Computed values

Li2CuGe [Fm-3m] / r2SCAN / computed energy band gap: 0.00 eV
KMg4InAs4 [I-4m2] / HSE06 / computed energy band gap: 0.96 eV
BaGa2Te4 [I422] / r2SCAN+rVV10 / computed energy band gap: 0.76 eV
Li2CaSiO4 [Pmn21] / HSE06 / computed energy band gap: 6.84 eV
GeBr·H2O [Cm] / r2SCAN+rVV10 / computed energy band gap: 0.26 eV
lithium zinc arsenide [P6_3mc] / DD-r2SCANH with spin-orbit coupling / computed energy band gap: 1.40 eV [expt.: LiZnAs (F-43m): band gap 1.5 eV (direct)]
Rb2CdTiSe4 [Fddd] / HSE06 / computed energy band gap: 3.05 eV
Na7Te2F3 [P4/mmm] / r2SCAN / computed energy band gap: 3.03 eV
La2CuSi3 [P-6m2] / r2SCAN / computed energy band gap: 0.00 eV
CsScI3 [P6_3/mmc] / HSE06 / computed energy band gap: 1.17 eV
SrCaAs2O7 [C2], start: r²SCAN / GW (G0W0 from r2SCAN) / computed energy band gap: 6.87 eV
Y6WO12 [R-3] / HSE06 / computed energy band gap: 4.56 eV
Sb2AsF9 [Ama2] / r2SCAN / computed energy band gap: 5.31 eV
KCuAu2S2 [P2_1/m] / DD-r2SCANH with spin-orbit coupling / computed energy band gap: 2.17 eV
monoclinic aluminium niobate / DD-r2SCANH with spin-orbit coupling / computed energy band gap: 6.27 eV
Na3BN2 [P42/mnm] / HSE06 / computed energy band gap: 2.68 eV
Rh4Ge4As2S7 [Cmc2_1] / PBEsol / computed energy band gap: 1.05 eV
delta-titanium dihydride / PBEsol / computed energy band gap: 0.00 eV [expt.: band gap 0 eV (metallic, no gap)]
RhBO3 [R-3c], start: r²SCAN / GW (G0W0 from r2SCAN) / computed energy band gap: 2.78 eV
Ag2BiInTe4 [I-42m] / HSE06 / computed energy band gap: 0.93 eV
NaGe2N3 [Cmc2_1] / HSE06 / computed energy band gap: 4.01 eV
cubic perovskite rubidium calcium hydride / evGW0 / computed energy band gap: 6.66 eV
BaCd2As2 [P-3m1] / HSE06 / computed energy band gap: 0.73 eV [expt.: BaCd2As2 (CaAl2Si2-type trigonal, P-3m1): band gap 0.4 eV (ceramic, four-probe electrical resistivity versus temperature)]
calcium fluoride hydride [Pnma] / HSE06 / computed energy band gap: 5.74 eV